Computed values

orthorhombic Pb2 S4 Sn1 Zn1 (space group Pmm2) / SevenNet-0 (machine-learned potential) / volume per atom 24.4 A^3/atom
cubic In3 Na1 (space group Pm3̄m) / DFT-r2SCAN / volume per atom 25.1 A^3/atom
RuCuCo (space group P3m1) / PET-OMat-S (machine-learned potential) / volume per atom 12.5 A^3/atom
tetragonal Ba1 Fe2 O5 Y1 (space group P4/mmm) / DFT-PBEsol (remark: not the ground state) / volume per atom 11.9 A^3/atom; vs experimental value: volume 12.94 Å³/atom (diffraction)
B2 iron monoaluminide, -0.8% equibiaxial strain in (111) / EAM (force field) / volume per atom 13.3 A^3/atom; vs experimental value: unstrained FeAl (Pm-3m): volume 12.32 Å³/atom (diffraction)
monoclinic ordered Ge₀.₇₅Si₀.₂₅ (space group P2₁/m), +2% equibiaxial strain in (001) / CHGNet 0.3.0 (machine-learned potential) / volume per atom 23.1 A^3/atom
orthorhombic Fe1 Ir1 Mg1 (space group Imma), parallel (FM) spin order / DFT (LDA) / volume per atom 14.1 A^3/atom
monoclinic Li1 Lu2 Nb1 O6 (space group P2₁/c), +1.6% equibiaxial strain in (010) / DFT-HSE06 / volume per atom 12.0 A^3/atom
cubic Al1 Fe1 Ru1 Zr1 (space group F4̄3m) / TM / volume per atom 14.5 A^3/atom
monoclinic Br2 C4 F6 Te1 (space group C2/c), external pressure of 4.5 GPa / r2SCAN+D3(BJ) / volume per atom 14.6 A^3/atom
hexagonal Hg1 Pb1 Y1 (space group P6₃mc) / MACE-MPA-0 (machine-learned potential) (remark: doubtful: it relaxed to a cell whose proportions differ from the given one's by over 8%) / volume per atom 28.0 A^3/atom
V3Se4 (space group P-1), +0.75% uniaxial strain along [001] / DFT-r2SCAN (remark: doubtful: it relaxed to a cell whose proportions differ from the given one's by over 8%) / volume per atom 19.7 A^3/atom; vs experimental value: unstrained V3Se4 (C2/m): volume 18.24 Å³/atom (diffraction)
FeCo2Ga4 (space group I4/mmm), +1.2% biaxial strain in the (001) plane / PET-OMat-S (machine-learned potential) / volume per atom 13.6 A^3/atom
rock salt vanadium nitride (space group Fm3̄m), external pressure of 8 GPa / rSCAN / volume per atom 8.5 A^3/atom; vs experimental value: VN (Fm-3m) at ambient pressure: volume 8.82 Å³/atom (293 K, diffraction)
orthorhombic Cd5 Mg1 S6 (space group C222) / PBEsol+D3 / volume per atom 24.0 A^3/atom
orthorhombic Al2 As6 Ga5 In1 P2 (space group Fmm2), -3% equibiaxial strain in (001) / DFT-r2SCAN / volume per atom 22.0 A^3/atom
monoclinic O6 Sn1 Ta2 (space group C2/c), external pressure of 10 GPa / DFT-r2SCAN / volume per atom 12.0 A^3/atom; vs experimental value: O6 Sn1 Ta2 (Cc) at ambient pressure: volume 12.85 Å³/atom (diffraction)
CsRbH2Cl4 (space group I422), at 1.5 GPa / DFT-HSE06 / volume per atom 26.6 A^3/atom
monoclinic C₁₂H₁₆CdN₂O₈ (space group C2/m), external pressure of 6 GPa / r2SCAN+D3(BJ) / volume per atom 7.8 A^3/atom; vs experimental value: C12H16CdN2O8 (C2/m) at ambient pressure: volume 9.86 Å³/atom (293 K, diffraction)
BeHgZnCdS4 (space group Cm) / BEEF-vdW / volume per atom 21.7 A^3/atom
alpha-krypton difluoride (space group I4/mmm), external pressure of 4 GPa / HSE06+D3 / volume per atom 16.0 A^3/atom
orthorhombic F6 N1 O2 Sb1 (space group Cmmm), external pressure of 8 GPa / PET-OMat-S+D3(BJ) (machine-learned potential) / volume per atom 11.4 A^3/atom
ZnGeN2 (space group R3m) / PET-MAD-S 1.6 (machine-learned potential) / volume per atom 11.5 A^3/atom; vs experimental value: ZnGeN2 (Pna21): volume 11.40 Å³/atom (diffraction)
orthorhombic Ag1 S2 Te1 (space group Pmn2₁), external pressure of 3 GPa / MACE-MPA-0 (machine-learned potential) / volume per atom 23.3 A^3/atom